DFT results

We ran r2SCAN on ordered Sr<sub>0.5</sub>Ca<sub>0.5</sub>Cu<sub>2</sub>O<sub>2</sub> [#119] (+2.25% shear strain between [100] and [001]) and found that its hole effective mass (harmonic mean over directions) is 0.723 m₀, its E<sub>strained</sub> − E<sub>unstrained</sub> is 0.551 meV/atom and its τ is 0.631 GPa.
We ran PBEsol on Cs<sub>2</sub>WO<sub>3</sub> [#190] (remark: doubtful) and found that its hole effective mass (harmonic mean over directions) is 1.820 m₀.
When Ca<sub>2</sub>ScAgS<sub>4</sub> [#10] (+1.2% uniaxial strain along [100]) is calculated with r2SCAN, the hole effective mass (harmonic mean over directions) is 0.607 m₀, the E<sub>strained</sub> − E<sub>unstrained</sub> is 0.869 meV/atom and the stress along the uniaxial loading direction (positive for tension) is 1.177 GPa.
In the lab, ZrS3 (P21/m) shows a hole mass of 0.87 m_e (along b, nano-ARPES). When ZrS<sub>3</sub> (zirconium trisulphide) [#63] is calculated with rev-vdW-DF2, the hole effective mass (harmonic mean over directions) is 1.145 m₀.
We ran LDA on Cs<sub>4</sub>Cu<sub>2</sub>PBi [#38] and found that its hole effective mass (harmonic mean over directions) is 0.889 m₀.
When MgBeSi<sub>2</sub>As<sub>4</sub> [#82] (-1% biaxial strain in the (001) plane) is calculated with LDA, the hole effective mass (harmonic mean over directions) is 0.245 m₀, the E<sub>strained</sub> − E<sub>unstrained</sub> is 1.469 meV/atom and the direction-averaged in-plane stress σ<sub>ip</sub> (positive for tension) is -1.118 GPa.
We ran LAK on Si2N2O [Cmc21] (+2.4% shear strain between [100] and [010]) and found that its hole effective mass (harmonic mean over directions) is 2.373 m₀.
We ran r2SCAN on ordered In<sub>0.6</sub>Al<sub>0.4</sub>P [#160] (-1% biaxial strain in the (11-20) plane) and found that its hole effective mass (harmonic mean over directions) is 0.293 m₀, its E<sub>strained</sub> − E<sub>unstrained</sub> is 2.324 meV/atom and its direction-averaged in-plane stress σ<sub>ip</sub> (positive for tension) is -1.569 GPa.